Calculated properties

Crystal & Space group & Case & Theory & Result & experiment \\
\hline
Zn3SiAs2Te2 & C2, No. 5 & - & HSE06 hybrid DFT & computed band gap 1.6 eV & - \\
tetragonal bismuth chloride oxide & - & - & HSE06 hybrid DFT & computed direct band gap 4.11 eV & smallest direct gap = 3.5 eV (298 K, optical absorption) \\
LiTlHPO3 & C2 & - & HSE06 hybrid DFT & computed direct band gap 5.28 eV & - \\
NaAgF2 & R-3m, No. 166 & - & r2SCAN meta-GGA & density 4.69 g/cm³; energy above the convex hull of competing phases 22 meV/atom; cohesive energy (E_coh) 3.46 eV per atom & - \\
Li2CoGaO4 & P63mc & - & r2SCAN+U & density 4.91 g/cm³; energy above the convex hull of competing phases 59 meV/atom & - \\
Lu2OSI2 & P2_1/m, No. 11 & - & r2SCAN+D4 & volume per atom 29 Å^3/atom & - \\
rhombohedral KIO3 & R3m & - & r2SCAN+rVV10 & volume per atom 17 Å^3/atom & KIO3 (P1): volume = 17.76 Å³/atom (diffraction) \\
NaPaXe2Br6 & Fm-3m, No. 225 & - & r2SCAN+rVV10 & density 4.46 g/cm³; cohesive energy (E_coh) 3.01 eV per atom & - \\
Y2Si2O7 & C2/m & temperature: 300 & Boltzmann equation in PET-MAD, on a structure that the potential relaxed and DFT didn't & coherence (tunnelling) conductivity normalised to total κ_L at 300 K (BTE, MLIP force constants) 3 %; four-phonon scattering fraction for heat-carrying phonons at 300 K (BTE, MLIP) 14 %; phonon mean free path at 50% cumulative lattice thermal conductivity at 300 K (BTE, machine-learning potential) 33.1 nm & - \\
NaAgTe & P63mc & - & r2SCAN+rVV10 & formation enthalpy -0.6 eV per atom & - \\
TlAg2RhF6 & R3, No. 146 & - & r2SCAN meta-GGA & volume per atom 15 Å^3/atom & - \\
K4P3H7 & R3, No. 146 & - & HSE06 hybrid DFT & computed band gap 3.8 eV & - \\